DFT results

Formula; Symmetry; Case; Method; Remark; Result; lab value
C10H4N4S4; P2_1/c; pressure: 2 GPa; HSE06+D3; -; computed min. direct gap 2.318 eV; C10H4N4S4 (P21/c) at ambient pressure: optical gap = 2.61 eV (powder, diffuse reflectance)
Ba2CoLiN; P4/mmm; lattice parameters set to Ba2CoAgN values; r²SCAN+rVV10; -; "near-Fermi-level density of states (DOS, window half-width ≈ 0.2 eV) 0.503 states/eV per atom; largest single-site spin moment (m_max) 0.000 μ_B"; -
SrNiYTaO6; F-43m; -; DFT-HSE06; -; "directionally averaged hole effective mass (harmonic mean) 0.668 m0; largest single-site spin moment (m_max) 1.711 μ_B"; -
Ba3HfMn2O9; P-3m1; [0001]–[11-20] shear strain: +1.5%; mBJ; -; magnetic moment 0.00 μB/atom; -
BaCrF6; R-3m; alternating spin-up and spin-down (10-11) planes; DFT (LDA); -; computed energy band gap 0.00 eV; -
MgHg2Be2Te5; R3m; pressure: 1 GPa; DFT-PBEsol; -; directionally averaged hole effective mass (harmonic mean) 0.226 m0; -
Sc3Mn2Ag; P4/mmm; -; rev-vdW-DF2; -; magnetic moment 0.50 μB/atom; -
Li2ZnGeSe4; I-42m; lattice parameters set to Li2ZnGeS4 values; DFT-HSE06; -; computed energy band gap 2.59 eV; unstrained Li2ZnGeSe4 (monoclinic, Pc): band gap = 2.5 eV (approximate value)
CuTaVO6; P-1; P-1 order with 67% unlike pairs; PET-OMat-S (machine-learned potential); not the ground state; "transverse wave speed c_T in a polycrystalline solid 2.876 km/s; Debye temperature from elastic constants 415.5 K"; -
In4Al3P4As3; R3m; pressure: 1 GPa; DFT-r2SCAN; -; relative volume change -1.355 %; -
Sr2Zn3Ga4Si; P-4m2; +1.6% biaxial strain parallel to (001), zero out-of-plane strain; PET-MAD-S 1.6 (machine-learned potential); -; "elastic strain energy 3.671 meV atom⁻¹; average in-plane stress (σ_xx + σ_yy)/2 (tensile > 0) 1.777 GPa"; -
EuFCl; P4/nmm; +2% uniaxial strain along [001], other dimensions held; DFT-HSE06; -; computed energy band gap 2.69 eV; -
Au2ZnGa3; P-4m2; -; DFT-r2SCAN; -; mean atomic volume 18.6 Å^3/atom; -
W2Co; Cmcm; -; PBEsol+DMFT; -; "highest long-lived on-site d-electron moment in the paramagnetic (PM) phase 0.164 μ_B; largest unscreened (instantaneous) d-shell local moment 1.489 μ_B; quasiparticle mass renormalisation 1.209"; -
PbTl2Se2O8; R-3m; -; SevenNet-0 (machine-learned potential); -; mean atomic volume 18.2 Å^3/atom; -
V7Cu; I4/mmm; -; DFT-r2SCAN; -; near-Fermi-level density of states (DOS, window half-width ≈ 0.2 eV) 1.150 states/eV per atom; -
Ni2AgCu2; I4mm; -; DFT-r2SCAN; -; computed energy band gap 0.00 eV; -
L12 TaIr3; Pm-3m; -; MACE-MPA-0 (machine-learned potential); -; "speed of sound (longitudinal, polycrystalline) 5.751 km/s; transverse wave speed c_T in a polycrystalline solid 3.267 km/s; Debye temperature from elastic constants 437.4 K"; -
C12H12N2Te2; P-1; -; DFT (LDA); doubtful: it includes the strain energy of another functional's geometry; heat of formation -0.04 eV/atom; -
TiCrAlC; P-3m1; -; DFT (LDA); -; near-Fermi-level density of states (DOS, window half-width ≈ 0.2 eV) 0.457 states/eV per atom; -
Rb2CaMgSb2; P-4m2; -; PET-OMat-S+D3(BJ) (machine-learned potential); -; incompressibility 22 GPa; -
BaCu2Sn2; P4/nmm; -; r²SCAN+D3(BJ); -; computed energy band gap 0.00 eV; -
VCu3; P6_3/mmc; -; mBEEF; -; "near-Fermi-level density of states (DOS, window half-width ≈ 0.2 eV) 0.902 states/eV per atom; largest single-site spin moment (m_max) 2.371 μ_B"; -
VAu; P4/mmm; -; DFT (LDA); "not the ground state; doubtful; without LO-TO splitting"; highest phonon wavenumber at q = 0 (without LO–TO splitting) 240 cm-1; -
LaPtAu2; C2/c; pressure: 4.5 GPa; SevenNet-0 (machine-learned potential); -; mean atomic volume 21.1 Å^3/atom; -
Sc2Mn2Ga2C; C2/m; -; DFT (LDA); -; computed energy band gap 0.00 eV; -
Y3Ru2Sn; P4/mmm; -; PET-OMat-S (machine-learned potential); -; mean atomic volume 22.1 Å^3/atom; -
Sr2Ge3S8; C2/m; -; DFT-HSE06; -; avg. 1NN shell distance (S site) 2.412 Å; -
Zr3Fe2Cu; Cmmm; -; DFT-r2SCAN; -; heat of formation -0.03 eV/atom; -
PtFe6Ni7; P4/mmm; -; BEEF-vdW; -; "spin polarisation near the Fermi level -51.01 %; largest single-site spin moment (m_max) 2.705 μ_B"; -
Co3Pt2Ni3; R-3m; -; SCAN+rVV10; -; magnetic moment 1.11 μB/atom; -
CsInCl3; R-3; -; DFT-r2SCAN; -; mean atomic volume 33.3 Å^3/atom; -